Simulation summary

We ran r2SCAN+rVV10 with HSE06 band edges on cubic CuI (110) grown on SiC (110) [F-43m] and found that its valence-band offset (CuI minus SiC) is 0.534 eV and its conduction-band offset (CuI minus SiC) is 0.866 eV. We ran r2SCAN+rVV10 with HSE06 band edges on monoclinic SrBiO3 (011) grown on zircon TbVO4 (110) (remark: 4f levels left out) and found that its valence-band offset (SrBiO3 minus TbVO4) is 2.42 eV and its conduction-band offset (SrBiO3 minus TbVO4) is -0.942 eV. We ran DFT (r2SCAN) on argutite (GeO2) and found that its cell volume per atom is 9.3 A^3/atom. When it is measured, the volume is 9.26 Å³/atom (diffraction). We ran r2SCAN+rVV10 with HSE06 band edges on monoclinic Lu2WO6 (101) grown on trigonal SiO2 (10-10) and found that its valence-band offset (Lu2WO6 minus SiO2) is 0.273 eV and its conduction-band offset (Lu2WO6 minus SiO2) is -2.85 eV. We ran r2SCAN+rVV10 on a film of bct In (110) on cubic BAs (100), fit 4 and found that its smallest cross-interface atomic separation is 2.38 Å and its interface dipole (ID) is -1.15 eV. We ran r2SCAN+rVV10 with HSE06 band edges on tetragonal Ca2ZnN2 (001) grown on rhombohedral CaCN2 (01-12) and found that its valence-band offset (Ca2ZnN2 minus CaCN2) is 1.76 eV and its conduction-band offset (Ca2ZnN2 minus CaCN2) is -1.49 eV. We ran DFT (r2SCAN) on the (101) surface of Hf7ZrO16 [I-4m2] and found that its E_surf is 1.36 J m⁻². When Cmcm YGe(001) on P-3m1 MgCl2(0001) is calculated with r2SCAN+rVV10, the smallest cross-interface atomic separation is 3.30 Å and the interface dipole (ID) is 0.619 eV. When I4/mmm ZrH2(101) on Fm-3m CdF2(110), fit 3 is calculated with r2SCAN+rVV10, the smallest cross-interface atomic separation is 2.06 Å and the interface dipole (ID) is -0.169 eV. We ran r2SCAN+rVV10 on a film of orthorhombic GdAlO3 (100) on cubic BaSnO3 (110) and found that its work of separation is 2.02 J m⁻², its smallest cross-interface atomic separation is 1.84 Å and its interface dipole (ID) is 0.578 eV. When a film of tetragonal FeF2 (001) on cubic PbTe (100) is calculated with r2SCAN+rVV10, the work of separation is 0.885 J m⁻², the smallest cross-interface atomic separation is 2.67 Å and the interface dipole (ID) is 0.203 eV. When a film of trigonal CaO2H2 (0001) on cubic Rb2TeCl6 (111) is calculated with r2SCAN+rVV10, the work of separation is 0.321 J m⁻², the smallest cross-interface atomic separation is 2.63 Å and the interface dipole (ID) is -0.897 eV. We ran DFT (r2SCAN) on NiSi2 on Si(001) and found that its specific interface energy γ_i is 0.497 J m⁻². We ran DFT (r2SCAN) on the B2 MgPd (211) surface and found that its work function φ is 3.90 eV. We ran r2SCAN+rVV10 on a film of α-CaF2 (110) on B2 TlCl (110) and found that its work of separation is 0.801 J m⁻², its smallest cross-interface atomic separation is 2.75 Å and its interface dipole (ID) is -0.907 eV. We ran DFT (r2SCAN) on In3 O6 Sn1 [R3] and found that its lattice mismatch strain with SrTiO3(111) for the best simple match that retains symmetry is 0.6 %.